First-principles data

In the lab, CoH4(ClO)2 (C2/m) shows a saturation moment per atom of 0.3333 μB (in a saturating field, 4 K, magnetization). According to DFT (r2SCAN), CoCl₂·2H₂O (space group Cmce, orthorhombic) has a net magnetization of 0.00 Bohr magnetons per atom. In experiments on UAl3 (Pm-3m), the formation enthalpy is -27.3 kcal/mol (298 K). According to DFT-PBE, UAl3 (space group Pm-3m) has an E_f of -0.14 eV/atom. According to r²SCAN+D4, Si₃Br₂Cl₅ (space group P1̄, triclinic) has a ρ_calc of 2.49 g cm⁻³ and an energy relative to competing phases of 193 meV per atom. At the a learned potential, on a structure that the potential relaxed and DFT didn't level, Ba₂Ge₅S₁₂ (space group P1, triclinic) shows a MLIP-relaxed volume (no DFT relaxation) of 23.63 Å3/atom, an E_f (MLIP energy and geometry, not DFT-relaxed) of -0.893 eV/atom and a ΔE_MLIP vs. competing phases (MLIP-relaxed, not DFT-relaxed) of 47 meV per atom. At the DFT (r2SCAN) level, MgGeO₄H₂ (space group Pm, monoclinic) shows a cell volume per atom of 7.9 Å3/atom. According to r²SCAN+rVV10, CrBaRb₂I₆ (space group P2₁, monoclinic) has a ρ_calc of 4.41 g cm⁻³, an energy relative to competing phases of 50 meV per atom and a crystal binding energy relative to isolated atoms of 3.08 eV/atom. At the DFT (r2SCAN) level, Ni₂Mo₃VB₄ (space group Amm2, orthorhombic) shows a modulus of rigidity of 169 GPa and an elastic modulus of 427 GPa. At the the Bethe-Salpeter equation (on r²SCAN's bands) level, YO₂H₂F (space group P1̄, triclinic) (gap: HSE06) shows a lowest singlet exciton binding energy from the Bethe–Salpeter equation of 1.365 eV, an energy separation from S_1 to the first bright excitonic state of 159 meV, a total oscillator strength f_tot of the first bright exciton of 1.50 per nm³, a f_osc (first bright exciton, optimal polarization) of 4.5 per nm³ and a singlet–triplet exchange splitting of the lowest exciton of 63.5 meV. At the DFT (r2SCAN) level, HfBi₂O₄Te (space group P4/mmm, tetragonal) shows a theoretical E_gap of 0.50 eV. At the DFT (r2SCAN) level, Ag₅Cs₁₃F₁₉ (space group P1̄, triclinic) (remark: the magnetic order is undecided) shows a highest magnetic moment on any atom of 0.48 μB, a saturation magnetic polarisation J_s of 0.01 T and a min(E_non-FM) − E_FM of 0.0 meV per magnetic atom. At the HSEsol level, ZnLiCsTe₂ (space group I4̄m2, tetragonal) shows a theoretical smallest direct gap of 2.43 eV, a ρ_calc of 5.04 g cm⁻³ and an energy relative to competing phases of -34 meV per atom. At the DFT (r2SCAN) level, GdCo3Ga2 (space group P6/mmm) (remark: the magnetic order is undecided) shows a net magnetization of 0.66 Bohr magnetons per atom. According to hybrid DFT (HSE06), BaHgO2 (space group R-3m) has a theoretical smallest direct gap of 4.01 eV. According to DFT (r2SCAN), Ta₃Pb₂TlO₁₀ (space group Amm2, orthorhombic) has a cell volume per atom of 15.0 Å3/atom. At the DFT (r2SCAN) level, Tl4PtS2Cl2 (space group Pbam) shows a modulus of rigidity of 7 GPa and an elastic modulus of 20 GPa. At the r²SCAN+rVV10 level, HgBaSi (space group P6₃/mmc, hexagonal) shows a modulus of rigidity of 32 GPa and an elastic modulus of 79 GPa.